Simulation summary

Within r²SCAN, orthorhombic Ge2 Si3 in Imma, no. 74 is found to have a unit-cell parameter a of 3.908 Å, a b-axis lattice constant of 3.910 Å, a lattice constant c of 27.56 Å, a ρ of 3.620 g/cm³, a mean nearest-neighbor separation of 2.377 Å and a minimum distance from Si to its nearest neighbors of 2.363 Å.
rhombohedral F6 Rb3 Sb1 in R3, no. 146 (biaxially strained by +1% in the (0001) plane) was studied in GGA-PBEsol, where its volume equals 20.9 Å^3/atom.
Within SevenNet-0 (machine-learned potential), tetragonal K1 Sc1 Se2 in P4/mbm, no. 127 is found to have a volume of 29.7 Å^3/atom.
tetragonal Ga2 In1 in I4/mmm, no. 139 was studied in PET-OMat-S (machine-learned potential), where its volume equals 22.2 Å^3/atom.
Within HSE06+D3, tetragonal Br1 O1 Sb1 in P4/nmm, no. 129 (biaxially strained by +4.5% in the (001) plane) is found to have an electron band mass of 0.34 mₑ.
Within PBEsol+DMFT, Ta2VSnSe8 in P3m1 is found to have a largest screened d-shell local moment in the paramagnetic phase of 1.145 Bohr magnetons, an instantaneous d-shell moment (maximum over sites) of 2.081 Bohr magnetons and a quasiparticle mass renormalisation of 1.658.
Within LDA, trigonal Se8 Ta1 Ti3 in P-3m1, no. 164 (in the Hf3TaSe8 lattice) is found to have a N(E) within ~0.4 eV of E_F of 0.554 states/eV per atom.
Within r²SCAN, hexagonal Al1 Cr3 N2 in P63/mmc, no. 194 is found to have a bulk modulus B_0 of 180 GPa.
Mg3In2Si3 in Immm was studied in SG4, where its N(E) within ~0.2 eV of E_F equals 0.330 states/eV per atom.
orthorhombic Co3 Fe3 Pt2 in Fmmm, no. 69 (biaxially strained by -1.5% in the (010) plane) was studied in r²SCAN (remark: doubtful: it relaxed to a cell whose proportions differ from the given one's by over 8%), where its N(E) within ~0.2 eV of E_F equals 0.617 states/eV per atom, its spin polarization P close to the Fermi level equals -60.84 %, its max. atomic spin moment m_s equals 3.209 Bohr magnetons, its E_strained − E_unstrained equals 4.992 meV/atom and its average in-plane stress (σ_xx + σ_yy)/2 (tensile > 0) equals -4.455 GPa.
K2BaMnV2O8 in P-3m1 (-2% biaxial strain in the (11-20) plane) was studied in HSE12, where its computed bandgap equals 4.27 eV.
Within GGA-PBEsol, tetragonal As1 Li1 Mg1 O4 in I-4, no. 82 (remark: doubtful) is found to have a reciprocal of the direction-averaged inverse hole effective mass of 4.222 mₑ.
hexagonal Nb1 S4 Ta1 in P-6m2, no. 187 was studied in r2SCAN+D3(BJ), where its ρ equals 5.698 g/cm³, its mean nearest-neighbor separation equals 2.469 Å, its unit-cell parameter a equals 3.326 Å, its lattice constant c equals 12.23 Å and its ⟨d_NN⟩ (Nb site, 6-fold coordination) equals 2.469 Å.
Within PBEsol+DMFT, cubic Ag1 Co7 in Fm-3m, no. 225 is found to have a largest screened d-shell local moment in the paramagnetic phase of 1.079 Bohr magnetons, an instantaneous d-shell moment (maximum over sites) of 1.706 Bohr magnetons and a quasiparticle mass renormalisation of 3.176.
hexagonal As1 K1 Sn1 in P63mc, no. 186 (in the KSnSb lattice) was studied in GGA-PBEsol, where its computed bandgap equals 0.20 eV. Measurements on unstrained As1 K1 Sn1 (P63mc) find a band gap of 0.65 eV (powder, diffuse reflectance).
Within GGA-PBEsol, orthorhombic Cu1 Rh1 Ti6 in Pmmm, no. 47 is found to have a computed bandgap of 0.00 eV.